- BaNiZnGe2 (F222): PBEsol N(E) within ~0.4 eV of E_F 0.565 states/eV per atom, G_VRH 26.06 GPa, Hill Young's modulus E_H 69.35 GPa, Poisson's ratio (Hill) 0.331, polycrystalline longitudinal elastic wave velocity v_l 3.868 km s⁻¹, speed of sound (shear waves, polycrystal) 1.945 km s⁻¹
- NbScGe (001) surface (P4/nmm, #129), 14.8 Å thick: AM05 N(E) within ~0.2 eV of E_F 0.877 states/eV per atom
- AgBa3Sb2O9 (P-3m1, #164), neutral Ag_Sb center, 45-atom supercell, elemental reference states: r2SCAN (remark: doubtful: a missing or small moment may come from starting with too little spin, or none) defect formation energy 5.13 eV
- CoPS (P21/c): r2SCAN+rVV10 formation energy from the elements -0.69 eV atom⁻¹
- La2O3 (R-3c), (0001) surface, 10.3 Å film: r2SCAN+D4 EA 0.55 eV [experiment: La2O3 (P-3m1): electron affinity 1.9 eV]
- Mo4W4Nb3 (110) surface (C2/m, #12), 8.9 Å thick: r2SCAN N(E) within ~0.2 eV of E_F 0.703 states/eV per atom
- NiCu3O4 (Fmmm, #69): MACE-MPA-0 (machine-learned potential) K_0 130 GPa
- Al7GaP4As4 (P1, #1), neutral V_P center (site 1 of 4), calculated in a cell of 32 atoms: PBEsol (remark: doubtful) net spin magnetisation per cell 0.333 μ_B, highest spin moment of any atom 0.032 μ_B
- PdSr2Ba (001) surface (Cmcm, #63), 15.5 Å thick: HSE12s theoretical VBM–CBM gap 0.00 eV
- MgCdTe2 (Pmm2), Bi substituting for Te (site 6 of 6), 16.7% Bi: MN15-L (remark: doubtful) net spin magnetisation per cell 0.333 μ_B, highest spin moment of any atom 0.150 μ_B
- CaZn2GaSi, (100) film, about 8 Å thick (on the ordered crystal's own axes): optB88-vdW (remark: doubtful) N(E) within ~0.2 eV of E_F 0.308 states/eV per atom
- plutonium oxychloride (100) surface (P4/nmm, #129), 3.9 Å thick: PBEsol net magnetization 1.67 μB/atom
- Bi3AsS3 (P21/m), neutral As vacancy, 28-atom cell: r2SCAN avg. 1NN radial relaxation around the defect (+ outward, − inward) 0.007 Å, maximum host-atom displacement 0.817 Å
- GaIr5Mg2B2 (P4/mbm, #127): LDA N(E) within ~0.4 eV of E_F 0.311 states/eV per atom
- BiAgF4 (I4_1md, #109), Pb_Bi center, 1 in every 4 substituted: r2SCAN+rVV10 ΔE_sub 0.93 eV
- In3Ga4AlAs8 (Cm), neutral In vacancy (site 1 of 3), 32-atom cell, from the pure elements: vdW-DF2 (remark: doubtful: it includes the strain energy of another functional's geometry) defect formation energy 1.56 eV
- NbTa3Hf3C7 (P1, #1), Cl_C center (site 4 of 7), 1 in every 14 substituted: HSE06 N(E) within ~0.4 eV of E_F 0.237 states/eV per atom
- L12 Co3V, Ti_V center, 1 in every 8 substituted: r2SCAN (remark: doubtful: the cells may be in different spin or electronic states, so their differences needn't come from the stated change) average distance from the dopant site to its 12 nearest neighbors 2.494 Å
- ScGa5Al2N8 (Cm): r2SCAN a-axis lattice constant 21.39 Å, b-axis lattice constant 3.201 Å, lattice parameter c 5.559 Å
- Cd4KRbCs2P4 (C2/m, #12): PET-OMat-S (machine-learned potential) formation energy from the elements -0.33 eV atom⁻¹
- In15VSe16 (P3m1, #156): r2SCAN+D3(BJ) highest spin moment of any atom 1.966 μ_B
- Al2InSb3 (010) surface (Cc, #9), 20.0 Å thick: WC (remark: doubtful: it includes the strain energy of another functional's geometry) surface energy per unit area 0.54 J m-2
- monoclinic yttrium oxide (C2/m, #12), Sr_Y center (site 2 of 3), 1 in every 12 substituted: PBEsol0 theoretical width of the largest electronic gap close to E_F 3.720 eV, theoretical HOMO-LUMO energy gap ΔE_HL 2.478 eV, net spin magnetisation per cell 1 μ_B, highest spin moment of any atom 0.530 μ_B [experiment: undoped Y2O3 (Ia-3): optical gap 5.61 eV (polycrystal, Tauc analysis of the UV absorption edge)]
- Ba2Nb5O9 (P4/mmm), Lu substituting for Ba, 1 in 4: PBEsol N(E) within ~0.4 eV of E_F 0.247 states/eV per atom